First-principles data

V3Ir (space group Fm-3m); DFT (PBEsol); electron-phonon coupling parameter 0.390; mean free path of electrons at 300 K 5.811 nm
ordered MgS$_{0.8}$Se$_{0.2}$ (space group #139); r2SCAN meta-GGA; calculated VBM–CBM gap 3.20 eV
B2 CoAl (space group #221); HSE06 hybrid DFT; density of states within about 0.2 eV of the Fermi energy 0.200 states/eV per atom; mean Fermi speed 3.567 10⁵ m/s
Mg$_{2}$Sc$_{6}$C (space group #225); MS1; enthalpy of formation -0.21 eV atom⁻¹
ordered SrBr$_{0.75}$Cl$_{1.25}$ (space group #6); DFT (PBEsol); static ε$_{r}$ 6.3
Ga$_{2}$Al$_{2}$BSb$_{5}$ (space group #160); PET-OMat-S (machine-learned potential); single-crystal elastic constant C44 27.82 GPa; Poisson's ratio (Voigt–Reuss–Hill average) 0.259; empirically predicted hardness H$_{V}$ 4.505 GPa; longitudinal sound speed in the polycrystalline material 4.346 km s⁻¹; polycrystalline transverse sound velocity 2.478 km s⁻¹; θ$_{D}$ from the mean sound velocity 270.7 K
Cu2MnSnS4 (space group I-4); HSE06 hybrid DFT (remark: not the ground state; doubtful); calculated VBM–CBM gap 0.97 eV [expt.: Cu2MnSnS4 (stannite, I-42m): band gap = 1.59 eV (direct)]
PtTeO$_{4}$ (space group #82); optB86b-vdW (remark: doubtful: the gap is so narrow that the bands may be inverted); harmonic average of the effective mass of holes over crystal directions 3.076 m0
Zn2Pb2SeS3 (space group Pm); r²SCAN+rVV10; enthalpy of formation -0.76 eV atom⁻¹
SnSbO$_{2}$I (space group #107); HSE06 hybrid DFT; V/N 20.9 Å³/atom
K$_{2}$GaYO$_{4}$ (space group #10); DFT-LDA (remark: doubtful); harmonic average of the effective mass of holes over crystal directions 1.002 m0
Ca$_{2}$GeO$_{4}$ (space group #55), in the Ca$_{2}$SnO$_{4}$ lattice; DFT (PBEsol) (remark: without LO-TO splitting); top zone-centre optical mode 611 cm^-1
Ti$_{3}$C$_{2}$ (space group #167); HSE06 hybrid DFT; enthalpy of formation -0.80 eV atom⁻¹
YClBr$_{2}$ (space group #12); rVV10; bulk modulus K 12 GPa
Ca2LaNbO6 (space group C2/m); r2SCAN meta-GGA; harmonic average of the effective mass of holes over crystal directions 2.252 m0
ScPtC2 (space group P4/nmm); r2SCAN meta-GGA; ρ 8.884 g cm⁻³; mean NN distance 1.778 angstrom; unit cell dimension a 3.649 angstrom; lattice parameter c 7.415 angstrom; average nearest-neighbor distance at the 4-coordinate Pt site 2.271 angstrom
2H-CuAlO$_{2}$ (space group #194), (11$\bar{2}$0) in-plane biaxial strain of +1%; r2SCAN meta-GGA; V/N 10.0 Å³/atom [expt.: unstrained CuAlO2 (P63/mmc): volume = 9.99 Å³/atom (diffraction)]
Zn$_{2}$ZrO$_{4}$ (space group #55); SevenNet-l3i5 (machine-learned potential); bulk modulus K 149 GPa
HfPt$_{2}$Ge$_{3}$ (space group #6); HSE06 hybrid DFT; enthalpy of formation -0.40 eV atom⁻¹
BeCd2HgTe4 (space group I-42m); GAM; bulk modulus K 32 GPa
Ca$_{2}$BiIO$_{6}$ (space group #146); SevenNet-0 (machine-learned potential); bulk modulus K 59 GPa
Ta$_{2}$NbAsB$_{2}$ (space group #38), in the Ta$_{2}$NbAsP$_{2}$ lattice; r2SCAN meta-GGA (remark: without LO-TO splitting); top zone-centre optical mode 433 cm^-1
beta-Li$_{3}$Sb; HLE16; calculated VBM–CBM gap 1.14 eV [expt.: band gap = 1.25 eV (β)]
Ge$_{7}$C$_{3}$ (space group #44); DFT (PBEsol); softest optical mode frequency at q = 0 (negative if unstable) 56.65 cm^-1
CsKS (space group #131); DFT (PBEsol); effective mass of electrons 0.36 m0
KCuS (space group #62); DFT (PBEsol); enthalpy of formation -0.73 eV atom⁻¹
Ag2CuSbTe4 (space group I-42m), +2% uniaxial strain along [100]; DFT (PBEsol) (remark: without LO-TO splitting); top zone-centre optical mode 176 cm^-1
LaPdSi (space group #187); BEEF-vdW; enthalpy of formation -0.88 eV atom⁻¹
Zr3STe5 (space group P3m1); rVV10; V/N 30.0 Å³/atom
ZrSn$_{2}$S$_{2}$Se$_{4}$ (space group #12), pressure: 2 GPa; r²SCAN+D3(BJ); longest Zr bond length in the first coordination shell 2.719 angstrom; ΔV/V$_{0}$ -5.749 %
Cd$_{3}$MgSeTe$_{3}$ (space group #160); r2SCAN meta-GGA; calculated minimum direct band gap 0.937 eV
FrAgCu$_{2}$Se$_{2}$ (space group #12), (010) in-plane biaxial strain of -2%; r²SCAN+D3(BJ) (remark: without LO-TO splitting); top zone-centre optical mode 331 cm^-1